Calculated properties

Task: estimate the DFT (PBEsol) result for AuNi (C2/m) (-3% biaxial strain parallel to (100)).
Answer: V/N 13 A^3/atom

Q: What does PET-OMat-S (machine-learned potential) give for C15 TaV2 (Fd-3m)?
A: The V/N is 15 A^3/atom.
When it is measured, the volume is 15.29 Å³/atom (diffraction).

Task: estimate the rVV10 result for Bi2GeIn2Te7 (P-3m1).
Answer: V/N 33 A^3/atom

Q: What does DFT (PBE) give for CsCl-type RhZr (under an applied pressure of 4 GPa)?
A: The V/N is 17 A^3/atom.
Experimentally, RhZr (Pm-3m) at ambient pressure has a volume of 17.24 Å³/atom (diffraction).

Task: estimate the PET-MAD-S 1.6 (machine-learned potential) result for AlSe4Ta4Te4 (F-43m).
Answer: V/N 26 A^3/atom

Task: estimate the PBE+D3(BJ) result for AsCaIMg (Pmm2).
Answer: V/N 36 A^3/atom

Task: estimate the PET-OMat-S (machine-learned potential) result for AgAl4Co2Ni (Pmmm) ([100] axis strained uniaxially by -1.5%).
Answer: V/N 13 A^3/atom

Task: estimate the MACE-MPA-0 (machine-learned potential) result for magnesite (CMgO3) (R-3c) (+1.5% biaxial strain parallel to (11-20)).
Answer: V/N 10 A^3/atom
In experiments on unstrained CMgO3 (R-3c), the volume is 9.31 Å³/atom (297 K, diffraction).

Task: estimate the DFT (PBE) result for Ca2O6SnZr (P4/mmm) (under an applied pressure of 7.5 GPa).
Answer: V/N 13 A^3/atom

Task: estimate the DFT (PBEsol) result for Hf2ZrC3 (I4/mmm).
Answer: V/N 12 A^3/atom

Task: estimate the GFN1-xTB (tight binding) result for Al2PAs (P3m1) (-0.75% biaxial strain in the (0001) plane).
Answer: V/N 21 A^3/atom

Q: What does MACE-MPA-0 (machine-learned potential) give for LuMn4Al8 (I4/mmm) (at 8 GPa)?
A: The V/N is 14 A^3/atom.

Task: estimate the GFN1-xTB (tight binding) result for Ga3InN4 (Pm).
Answer: V/N 14 A^3/atom

Task: estimate the GFN1-xTB (tight binding) result for O8Ru3Ti (P2/m) (-1% biaxial strain parallel to (001)).
Answer: V/N 10 A^3/atom

Task: estimate the LAK result for HfN (P6_3/mmc) (under an applied pressure of 10 GPa).
Answer: V/N 11 A^3/atom
When HfN (Fm-3m) at ambient pressure is measured, the volume is 11.53 Å³/atom (diffraction).

Task: estimate the PET-OMat-S (machine-learned potential) result for Ag2GeSiSr2 (Pmm2) (remark: doubtful: it relaxed to a cell whose proportions differ from the given one's by over 8%).
Answer: V/N 25 A^3/atom

Q: What does CHGNet 0.3.0 (machine-learned potential) give for CsCl-type MgY?
A: The V/N is 27 A^3/atom.
Experimentally, it has a volume of 27.37 Å³/atom (diffraction).

Q: What does DFT (PBEsol) give for Bi2IO4Pr (P4/mmm)?
A: The V/N is 19 A^3/atom.
Experiment gives it a volume of 18.94 Å³/atom (diffraction).

Q: What does PET-OMat-S (machine-learned potential) give for GeHfO8SnZr (Pm)?
A: The V/N is 12 A^3/atom.

Task: estimate the PET-OMAD-S (machine-learned potential) result for MoReS2Te2 (Imm2).
Answer: V/N 21 A^3/atom

Q: What does DFT (PBE) give for CV (P-6m2)?
A: The V/N is 9 A^3/atom.
In experiments on CV (Fm-3m), the volume is 9.14 Å³/atom (diffraction).

Q: What does r2SCAN meta-GGA give for HfP4W2Zr (Pmm2) (-2.25% biaxial strain parallel to (010))?
A: The V/N is 16 A^3/atom.

Q: What does DFT-LDA give for CoSb6Te2 (P-62m) (at 2 GPa)?
A: The V/N is 24 A^3/atom.

Task: estimate the PBE+D2 result for CNV2 (P4/mmm) (-0.8% biaxial strain parallel to (110)).
Answer: V/N 9 A^3/atom

Q: What does PBE+U give for CuFeO8Se2 (C2/m)?
A: The V/N is 13 A^3/atom.

Task: estimate the DFT (PBE) result for InGaPBi (Pmm2).
Answer: V/N 30 A^3/atom

Q: What does PBE+D3 give for BiSb (R3m)?
A: The V/N is 33 A^3/atom.

Task: estimate the MACE-MPA-0 (machine-learned potential) result for Cu3Mn (Pm-3m) (remark: not the ground state).
Answer: V/N 13 A^3/atom

Task: estimate the DFT (PBE) result for C2MoSi (Pm) (50% unlike-species pairs, Pm ordering).
Answer: V/N 12 A^3/atom

Task: estimate the DFT (PBE) result for MgSc2C2 (P-6m2) (+0.5% biaxial strain in the (0001) plane).
Answer: V/N 16 A^3/atom

Q: What does DFT (PBE) give for B2NP (P-4m2)?
A: The V/N is 9 A^3/atom.

Task: estimate the PBE+D3 result for Al2NP (P3m1).
Answer: V/N 15 A^3/atom